Computed values

At the HSE06 level, Cu2HgSiS4 in Pmn21 shows a V/N of 19.5 Å³ per atom.
At the r2SCAN level, AlNbO3 in P21 shows a V/N of 10.8 Å³ per atom.
According to r2SCAN+rVV10, K2MgGeTe4 in I-42m has a V/N of 32.5 Å³ per atom.
At the r2SCAN level, LiCuAl2Ge4N8 in P1 shows a V/N of 10.8 Å³ per atom.
According to r2SCAN, Nb2Au in Cmme has a V/N of 17.8 Å³ per atom.
According to r2SCAN, YPd5Hg2 in I4/mmm has a V/N of 17.4 Å³ per atom.
According to r2SCAN, Sc3TaC2 in R-3m has a V/N of 16.3 Å³ per atom.
At the r2SCAN level, ThAgPO in R-3m shows a V/N of 18.6 Å³ per atom.
According to r2SCAN, Zr3PbSnC2 in P2/m has a V/N of 18.1 Å³ per atom.
According to r2SCAN+rVV10, Na5TaWSe8 in C2 has a V/N of 27.6 Å³ per atom.
According to r2SCAN, Li2TaNbO6 in R3 has a V/N of 10.5 Å³ per atom.
According to r2SCAN, La6Th2O8Te5 in I4/mmm has a V/N of 22.4 Å³ per atom.
At the r2SCAN level, PaOs2Si2 in I4/mmm shows a V/N of 16.6 Å³ per atom.
In experiments on Mn3Si (Fm-3m), the volume is 11.71 Å³/atom (diffraction). According to r2SCAN, Mn3Si in I-4 has a V/N of 13.8 Å³ per atom.
According to r2SCAN, Fe3Co4Si in Im-3m has a V/N of 11.2 Å³ per atom.
At the r2SCAN level, Ca8Gd15AuO32 in C2/m shows a V/N of 16.2 Å³ per atom.
Experiment gives KNbO3 (Amm2) a volume of 12.94 Å³/atom (diffraction). At the r2SCAN level, orthorhombic potassium metaniobate shows a V/N of 13.0 Å³ per atom.
At the r2SCAN level, Sn2GeO4 in P42/mbc shows a V/N of 14.7 Å³ per atom.
According to r2SCAN, RbTl2I3 in P-3m1 has a V/N of 40.0 Å³ per atom.
At the r2SCAN level, W17FeSi36 in P4/mmm shows a V/N of 13.4 Å³ per atom.
According to r2SCAN, KTlLa2Th2Ti2O12 in Pmma has a V/N of 15.1 Å³ per atom.
According to r2SCAN, Ag3VSe4 in P-43m has a V/N of 29.3 Å³ per atom.
At the r2SCAN level, La16FeIr7O48 in P-1 shows a V/N of 14.5 Å³ per atom.
At the r2SCAN+rVV10 level, CuAl5Te4S4 in P1 shows a V/N of 25.1 Å³ per atom.